DFT results

MACE-MPA-0 (machine-learned potential) gives orthorhombic Ga2O8SbTa [Cmmm] a shear modulus (Hill average) of 95.23 GPa, a Young's modulus (Hill average) of 242.4 GPa, a Poisson's ratio (Hill average) of 0.273, a longitudinal speed of sound in a polycrystal of 6.594 km/s, a transverse speed of sound in a polycrystal of 3.685 km/s and an elastic Debye temperature of 545.1 K.
PBEsol gives hexagonal CsEuTe2 [P6_3/mmc] (-1.2% strain applied along the [0001] axis) a volume of 39.9 Å³/atom.
non-SCC DFTB (tight binding) predicts that orthorhombic tridymite (silicon dioxide) [C222_1] (biaxial ε∥ = +1.6%, (010) plane) has an energy relative to the unstrained cell of 0.568 meV/atom and a mean in-plane stress, positive in tension of 0.406 GPa.
PBEsol+D3(BJ) gives wurtzite gallium(III) arsenide (shear strain of +1.8% between the [0001] and [1-100] directions) a mean electron mass of 0.04 m_e. Experimentally, unstrained GaAs (F-43m) has an electron mass of 0.068 m_e (Γ valley).
r2SCAN predicts that orthorhombic BiLa3LuSb3 [Amm2] (biaxial ε∥ = +1.5%, (001) plane) has a density of states within about 0.2 eV of the Fermi level of 0.084 states/eV per atom, an energy relative to the unstrained cell of 4.804 meV/atom and a mean in-plane stress, positive in tension of 1.522 GPa.
LDA gives BaRhRuSn2 [P4/nmm] a volume of 22.4 Å³/atom.
HSE06+D3 predicts that monoclinic C4H9N5 [C2/c] (biaxial ε∥ = -0.5%, (001) plane) has a volume of 8.5 Å³/atom. When unstrained C4H9N5 (C2/c) is measured, the volume is 8.69 Å³/atom (150 K, diffraction).
PBEsol+DMFT gives cubic ordered Zr0.75Ti0.25O2 [P-43m] a largest lasting moment of a d shell in the paramagnet of 0.042 μB and a largest instantaneous moment of a d shell of 1.180 μB.
r2SCAN+rVV10 gives monoclinic CoGe4Pt3 [Pm] a volume of 15.3 Å³/atom.
HSE06 predicts that AlB2-type BaGa2 [P6/mmm] has a volume of 29.3 Å³/atom.
GW (G0W0 from r2SCAN) gives MnS6F2 [C2/m] (spins ferromagnetic) a calculated band gap of 3.03 eV.
PBEsol+SOC gives hexagonal plutonium(III) fluoride [P6_3/m] (remark: doubtful) a calculated band gap of 0.00 eV.
r2SCAN predicts that tetragonal Ag2CuPS4 [I-42m] has a hole mass (harmonic mean over directions) of 1.128 m_e and a median energy of the optical transitions of 4.996 eV.
PBEsol+DMFT predicts that C14 Cr2Ti [P6_3/mmc] (biaxial ε∥ = -1%, (0001) plane) has a largest lasting moment of a d shell in the paramagnet of 0.156 μB, a largest instantaneous moment of a d shell of 1.991 μB and a mass enhancement of the quasiparticles of 1.240.
PBEsol gives tetragonal GaKSe2 [I-42d] a volume of 28.5 Å³/atom.
SevenNet-0+D3(BJ) (machine-learned potential) gives TaF3Br [C2/m] (remark: doubtful: it relaxed to a cell whose proportions differ from the given one's by over 8%) a bulk modulus of 19 GPa.
SCAN+rVV10 gives rhombohedral americium monophosphide [R-3m] (remark: not the ground state) a density of states within about 0.4 eV of the Fermi level of 1.915 states/eV per atom and a largest spin moment on one atom of 6.323 μB.
MS0 predicts that trigonal GeIn4STe6 [P-3m1] (biaxial ε∥ = -3%, (0001) plane) has a density of states within about 0.4 eV of the Fermi level of 0.304 states/eV per atom.
r2SCAN predicts that tetragonal AuC2Rb [P4/mmm] has a bulk modulus of 36 GPa.
MACE-MPA-0 (machine-learned potential) predicts that rhombohedral Pd2RuSc4Zn [R-3m] has an energy of formation of -0.71 eV/atom.
rev-vdW-DF2 predicts that orthorhombic Fe4O5 [Cmcm] (remark: not the ground state) has a density of states within about 0.4 eV of the Fermi level of 1.060 states/eV per atom, a spin polarisation near the Fermi level of -42.75 % and a largest spin moment on one atom of 3.699 μB.
PBEsol gives rhombohedral Lu6MoO12 (-2% strain applied along the [0001] axis) a volume of 12.5 Å³/atom.
MACE-MPA-0 (machine-learned potential) predicts that tetragonal EuMgSb [I4/mmm] has an energy of formation of -0.74 eV/atom.
r2SCAN predicts that orthorhombic Cl3Cs2F2Zn [Amm2] (+0.5% strain applied along the [010] axis) has a volume of 27.4 Å³/atom.
PBEsol predicts that monoclinic ordered K0.5Rb2.5AgBr2 [C2/m] (-2.25% strain along [100], no Poisson relaxation) (remark: doubtful) has a hole mass (harmonic mean over directions) of 1.420 m_e.
r2SCAN predicts that a sheet of Ga2Si2P3Br3 (remark: doubtful) has an electron affinity of 3.79 eV.
MACE-MPA-0 (machine-learned potential) predicts that trigonal Ir2O6Sr [P-31m] (+1.5% strain applied along the [0001] axis) has an energy relative to the unstrained cell of 0.614 meV/atom and a uniaxial stress, positive in tension of 0.889 GPa.
r2SCAN gives rhombohedral F6InIr [R-3m] an energy of formation of -1.97 eV/atom.
PBEsol gives tetragonal AsAuCa [I4_1md] a volume of 22.5 Å³/atom.
PBEsol predicts that triclinic ordered Sr0.5Ca0.5Ti2O5 [P1] (biaxial ε∥ = -1%, (100) plane) has an energy relative to the unstrained cell of 1.728 meV/atom and a mean in-plane stress, positive in tension of -1.901 GPa.
rSCAN predicts that orthorhombic As3Cd2CsMg2 [Pmmm] (remark: doubtful: it includes the strain energy of another functional's geometry) has an energy of formation of -0.59 eV/atom.
BEEF-vdW predicts that rhombohedral Ag3Mn3S8V [R-3m] (biaxial ε∥ = +1.5%, (0001) plane) has a net moment of 0.86 μB/atom.